DFT results

With PBEsol, we obtain for a (101̄0) slab of hexagonal Ir₃Y₂Zr (P6₃/mmc, no. 194) (4.9 Å thick) a computed band gap E_g of 0.0 eV.
Calculations on monoclinic C₃N₆Y₂ (C2/m, no. 12) with OFR2 yield a computed band gap E_g of 2.4 eV.
With r2SCAN+rVV10, we obtain for Hf2ZrSnS8 (Pm) a computed band gap E_g of 0.9 eV.
With HSE06+D3, we obtain for a sheet of SbAsTe3 (Pnma) (1 layer) a computed band gap E_g of 1.1 eV.
With HISS, we obtain for a (112̄0) slab of trigonal ordered Mg₀.₂₅Zn₀.₇₅Se₀.₇₅Te₀.₂₅ (P3m1, no. 156) (8.2 Å thick) a computed band gap E_g of 3.2 eV.
With HSE06, we obtain for the (100) surface of In3AsSSe2 (Pmn21) (8.2 Å film) a computed band gap E_g of 1.9 eV.
Experimentally, B2F2O3Sn (P31m) has a band gap of 5.1 eV (powder, UV-vis reflectance). Calculations on monoclinic B₂F₂O₃Sn (Cm, no. 8) with r2SCAN+rVV10 yield a computed band gap E_g of 5.0 eV.
Measurements on bulk SrS (Fm-3m) find a band gap of 4.1 eV. With MS2, we obtain for the (110) surface of rock-salt SrS (Fm-3m) (10.6 Å film) a computed band gap E_g of 2.4 eV.